compound	symmetry	experiment	functional	remark	result
CdGeYb	P-62m, No. 189	-	DFT-r2SCAN	-	Yb 5d orbital occupancy per atom 2.0; centroid of the occupied Yb 5d PDOS (EF = 0) -3.89 eV; Yb 4f orbital occupancy per atom 13.8; centroid of the occupied Yb 4f PDOS (EF = 0) -0.36 eV; Cd 4d orbital occupancy per atom 9.9; centroid of the occupied Cd 4d PDOS (EF = 0) -9.75 eV
Ba4OPd	C2/c, No. 15	-	DFT-r2SCAN	-	electric field gradient Vzz at O 2.16 ×10²¹ V/m²; (Vxx − Vyy)/Vzz at the O site 0.72; magnitude of e²qQ/h at the O site 1.34 MHz; highest O NQR frequency 0.370 MHz
FSSm	P4/nmm, No. 129	band gap = 2.53 eV (optical absorption edge)	DFT-HSE06	4f levels left out	calculated min. direct gap 2.14 eV
Al2CaLa3	Pmc21, No. 26	-	DFT-r2SCAN	-	La 5d orbital occupancy per atom 2.3; centroid of the occupied La 5d PDOS (EF = 0) -1.39 eV; La 4f orbital occupancy per atom 0.1; centroid of the occupied La 4f PDOS (EF = 0) -0.87 eV; Al 3p orbital occupancy per atom 2.3; centroid of the occupied Al 3p PDOS (EF = 0) -1.25 eV
ClLuO	R-3m, No. 166	-	r2SCAN+rVV10 shifted to the HSE06 gap	-	refractive index in the long-wavelength limit 1.89; clamped-ion dielectric permittivity ε(∞) 3.57; RI at 589 nm 1.91; long-wavelength birefringence 0.026; birefringence (λ = 589 nm) 0.028; Abbe number Vd 50
Ag2Ba2Pd	C2/m, No. 12	-	DFT-r2SCAN	-	volume per atom 31 Å^3/atom
Zr3TlS	Cmcm	-	DFT-r2SCAN	-	σ_abs/V for a small spherical nanoparticle in water at λ = 400–700 nm 15 μm²/μm³; σ_abs/V for a small spherical nanoparticle in water at λ = 700–1350 nm 5.2 μm²/μm³
MnSb2Y6	P-62m, No. 189	-	r2SCAN+rVV10	-	mean Y Bader volume 20.7 Å^3; mean Mn Bader volume 40.1 Å^3; mean Sb Bader volume 43.3 Å^3
BaCsF12Fe3	C2/c, No. 15	-	DFT-HSE06	-	magnitude of the largest Fe magnetic moment within atomic spheres 4.07 Bohr magnetons; magnitude of the largest F magnetic moment within atomic spheres 0.12 Bohr magnetons
As4AtO6Rb	P6/mmm, No. 191	-	r2SCAN+rVV10	-	E_f -1.4 eV per atom
Ba3InNb2O9	P-3m1, No. 164	-	DFT-r2SCAN	-	g(EF) 0.19 per eV per atom
CS3Zr6	P21/c, No. 14	-	DFT-r2SCAN	-	bare plasma frequency ωpl 2.49 eV; rms Fermi velocity ⟨v_F²⟩^(1/2) 2.76 ×10⁵ m/s; ρ·λ 24.2 ×10⁻¹⁶ Ω m²; ωp,min 2.08 eV; largest intraband plasma frequency 3.01 eV; resistivity–mean free path product along the best axis 17.1 ×10⁻¹⁶ Ω m²